First-principles data

Nb2Sn2O7 (space group C2/c, #15)
functional: HSE06
calculated band gap Eg: 2.97 eV
lab value: Nb2Sn2O7 (pyrochlore, Fd-3m): band gap 2.4 eV

Mg2P2Se6 (space group R-3, #148)
functional: HSEsol
calculated band gap Eg: 2.99 eV

Fe2Sc4CsTe2 (space group P4/mmm, #123)
functional: r²SCAN
calculated band gap Eg: 0.00 eV

MgBe2S3 (space group R3m)
functional: HSE06
calculated band gap Eg: 3.55 eV

SnCsAsTe (space group Pmn2_1, #31)
functional: HSE06
calculated band gap Eg: 0.86 eV

Ba3GaSb3 (space group Cmce)
functional: r2SCAN+rVV10
calculated band gap Eg: 0.40 eV

TlAsO2 (space group Pbcm, #57)
functional: an optimally tuned hybrid with spin-orbit coupling
calculated band gap Eg: 3.48 eV

Ir2Mg9Te59O130 (space group P1, #1)
functional: r²SCAN
calculated band gap Eg: 1.46 eV

SnPd2Ba (space group P6_3/mmc, #194)
functional: r²SCAN
calculated band gap Eg: 0.00 eV

B-Ho2O3
functional: HSE06
remark: 4f levels left out
calculated band gap Eg: 5.63 eV
lab value: Ho2O3 (Ia-3): band gap 5.3 eV

V7HfMnAg7F48 (space group C2/m, #12)
functional: r2SCANh
calculated band gap Eg: 1.46 eV

ZnLaAsO (space group P6_3mc, #186)
functional: r²SCAN
calculated band gap Eg: 1.40 eV
lab value: ZnLaAsO (tetragonal ZrCuSiAs-type, P4/nmm): band gap 1.5 eV (quoted from earlier work)

Ba2K2Te3 (space group P4/nmm, #129)
functional: r2SCAN+rVV10
calculated band gap Eg: 2.07 eV

ZnCdMg2S4 (space group I-42m, #121)
functional: HSE06
calculated band gap Eg: 3.47 eV

Ag2S2O7 (space group C2/c, #15)
functional: r2SCAN+rVV10
calculated band gap Eg: 3.10 eV

ordered PtAs0.5P1.5 (space group P2_1, #4)
functional: r²SCAN
calculated band gap Eg: 0.94 eV